Simulation summary

1. cubic Zr₆ZnIn (No. 200): DFT (r2SCAN) volume per atom 21.6 Å³ per atom
2. La4SnAs2Se (P2/m): r2SCAN+rVV10 volume per atom 30.6 Å³ per atom
3. rhombohedral Mg₄Ag₂Al (No. 166): DFT (r2SCAN) volume per atom 19.9 Å³ per atom
4. monoclinic Hf₃CuGa₃ (No. 12): DFT (r2SCAN) volume per atom 17.4 Å³ per atom
5. orthorhombic BaCaCd₂F₈ (No. 47): DFT (r2SCAN) volume per atom 14.7 Å³ per atom
6. triclinic CaFeV(P₂O₇)₂ (No. 1): r2SCAN+U volume per atom 12.6 Å³ per atom
7. tetragonal TiV₄W₅ (No. 123): DFT (r2SCAN) volume per atom 14.7 Å³ per atom
8. monoclinic Pd₂Pt₂Au₃ (No. 12): DFT (r2SCAN) volume per atom 16.1 Å³ per atom
9. orthorhombic Sc₂MgNb (No. 65): DFT (r2SCAN) volume per atom 21.9 Å³ per atom
10. tetragonal Ni₁₂ZnSb₃ (No. 123): DFT (r2SCAN) volume per atom 12.2 Å³ per atom
11. trigonal BiScRuO₆ (No. 163): DFT (r2SCAN) volume per atom 12.5 Å³ per atom
12. trigonal Ba₃ZnNp₂O₉ (No. 164): DFT (r2SCAN) volume per atom 15.5 Å³ per atom
13. orthorhombic HfZr₂Co (No. 63): DFT (r2SCAN) volume per atom 19.6 Å³ per atom
14. AgNiCo4S8 (F-43m): DFT (r2SCAN) volume per atom 15.6 Å³ per atom
15. triclinic K₂MgSi₄O₁₀ (No. 2): DFT (r2SCAN) volume per atom 14.3 Å³ per atom
16. monoclinic Ti₄NbRu (No. 12): DFT (r2SCAN) volume per atom 16.3 Å³ per atom
17. TaV2Pt (P42/mmc): DFT (r2SCAN) volume per atom 15.2 Å³ per atom
18. rhombohedral MgAgIn₂ (No. 166): DFT (r2SCAN) volume per atom 21.9 Å³ per atom
19. ZrTi2Se4 (C2/m): DFT (r2SCAN) volume per atom 21.3 Å³ per atom
20. trigonal Tl₃AgMn₂Cl₈ (No. 164): r2SCAN+U+rVV10 volume per atom 28.2 Å³ per atom
21. orthorhombic Li₂CeO₃ (No. 65): DFT (r2SCAN) volume per atom 12.6 Å³ per atom
22. monoclinic La₄OsRhCl₂ (No. 10): r2SCAN+rVV10 volume per atom 27.6 Å³ per atom
23. monoclinic CoS (No. 12): r2SCAN+rVV10 volume per atom 16.6 Å³ per atom [measured: CoS (P63/mmc): volume = 12.66 Å³/atom (diffraction)]
24. tetragonal Lu₃Al₂ (No. 136): DFT (r2SCAN) volume per atom 23.7 Å³ per atom